DFT results

In experiments on TiO2 (anatase, I41/amd), the mean surface energy is 0.7 J/m². Within r2SCAN, a (110)-oriented anatase TiO₂ surface (6.7 Å film) (remark: doubtful: it includes the strain energy of another functional's geometry) is found to have a surface formation energy of 1.54 J/m^2.
Within PBEsol, N substituting for O in Na3SbO3 [I-43m] (1 in 12) is found to have a substitutional energy of 4.94 eV.
Within r2SCAN, monoclinic MgCdSn₂Si₄O₁₂ [C2, no. 5] is found to have a density ρ of 4.572 g/cm3, a nearest-neighbor distance averaged over all atoms of 1.740 Å, an a-axis length of 10.34 Å, a b-axis lattice constant of 9.140 Å, a unit cell dimension c of 5.415 Å and a lattice parameter β (conventional cell) of 105.5 deg.
a (001)-oriented monoclinic InTaO₄ surface (7.8 Å film) was studied in r2SCAN, where its nearest-neighbor distance averaged over all atoms equals 1.936 Å, its height difference between the highest and lowest nuclei in the film equals 6.875 Å and its shortest interatomic distance equals 1.826 Å.
Within PBE, orthorhombic zirconium platinum silicide (ZrPtSi₂) [Pmn2₁, no. 31] is found to have an a-axis length of 4.097 Å, a b-axis lattice constant of 5.821 Å, a unit cell dimension c of 5.347 Å, a density ρ of 8.919 g/cm3, a nearest-neighbor distance averaged over all atoms of 2.595 Å and a mean bond length at the Si site for 10-fold coordination of 2.687 Å.
Within PBE, the (11-20) surface of InAlAsSb [R3m] (4.4 Å film) is found to have a surface formation energy of 0.40 J/m^2.
Within LDA, trigonal cadmium zinc oxide (CdZnO₂) [P3m1, no. 156] is found to have a cell volume per atom of 13.5 A^3/atom.
Al replacing Si (Al_{Si}) (next to 2 Ge, 3 Mo, 3 Si and 2 W) in monoclinic W₂MoSi₄Ge₂ [C2, no. 5] (1 in 12) was studied in PBE, where its a-axis length equals 4.703 Å, its b-axis lattice constant equals 8.180 Å, its unit cell dimension c equals 6.683 Å, its average of the 10 shortest interatomic distances from the doping site equals 2.691 Å and its change in average atomic volume equals 0.503 %.
Within r2SCAN, Te replacing Sb (Te_{Sb}) in trigonal Ga₂AsSb [P3m1, no. 156] (1 in 9) is found to have an a-axis length of 4.182 Å, a unit cell dimension c of 6.872 Å, an average of the 4 shortest interatomic distances from the doping site of 2.724 Å and a change in average atomic volume of 0.626 %.
Measurements on BN (cubic, F-43m) find an electron affinity of -0.3 eV. Within r2SCAN, a sheet of r-BN [R3m] (2 layers) (remark: doubtful) is found to have an E_vac − E_CBM of 0.94 eV.
triclinic Sr₅P₃O₁₂ [P1̄, no. 2] was studied in TPSS, where its electronic density of states near the Fermi level (within about 0.4 eV) equals 0.095 states/eV per atom.
Within PBEsol, a (112̄0)-oriented rhombohedral Cd₅S₃SeTe surface [R3m, no. 160] (6.4 Å film) is found to have a nearest-neighbor distance averaged over all atoms of 2.525 Å, a height difference between the highest and lowest nuclei in the film of 5.139 Å and a shortest interatomic distance of 2.448 Å.
a (100)-oriented orthorhombic Ga₂Al₃P₂As₃ surface [Imm2, no. 44] (8.0 Å film) was studied in HSE06@PBE, where its ionization energy equals 5.77 eV.
Within r2SCAN, rhombohedral scandium gallium oxide (ScGa₃O₆) [R3, no. 146] is found to have a theoretical VBM–CBM gap of 3.67 eV.
S replacing C (S_{C}) in 211 MAX phase Zr₂AlC (1 in 8) was studied in TPSS, where its electronic density of states near the Fermi level (within about 0.4 eV) equals 0.398 states/eV per atom.
A neutral Cd-site vacancy (V_{Cd}) in a sheet of cadmium nickel titanium telluride (CdNiTiTe₄) (28-atom cell) was studied in LDA (remark: doubtful), where its vacuum work function equals 4.82 eV.
Within RPBE, a 2D slab of niobium tin platinum sulfide (Nb₂SnPtS₈) (remark: doubtful: it includes the strain energy of another functional's geometry) is found to have a heat of formation of -0.53 eV per atom.
Within LDA, neutral Al on the In site (Al_{In}) in trigonal scandium indium aluminum nitride (ScInAlN₃) [P3m1, no. 156] (24-atom cell, from the pure elements) (remark: doubtful: it includes the strain energy of another functional's geometry) is found to have a formation enthalpy of -2.28 eV.
Within PET-MAD-S 1.6 (machine-learned potential), Al2InGaN4 [Pm] is found to have a cell volume per atom of 11.8 A^3/atom.
When InAs (wurtzite, P63mc) is measured, the band gap is 0.44 eV (nanostructure, 300 K, polarized photocurrent spectroscopy). Within HSE06, the (10-10) surface of wurtzite InAs [P63mc] (7.5 Å film) is found to have a theoretical Eg^dir of 1.379 eV.
The (111) surface of Rh2P [Fm-3m] (12.7 Å film) was studied in PET-OMAD-S (machine-learned potential), where its surface formation energy equals 1.93 J/m^2.
Within PBEsol0, Na2CoAlO4 [C2/m] is found to have a theoretical VBM–CBM gap of 5.10 eV.
The (010) surface of monoclinic sodium copper fluoride (Na₂CuF₄) [P2₁/c, no. 14] (13.8 Å film) was studied in PBEsol, where its largest atomic spin magnetic moment equals 0.694 Bohr magnetons.
La substituting for Mg (site 2 of 2) in Mg2CdZnO4 [Cm] (1 in 8) was studied in SevenNet-0 (machine-learned potential), where its substitutional energy equals -0.63 eV.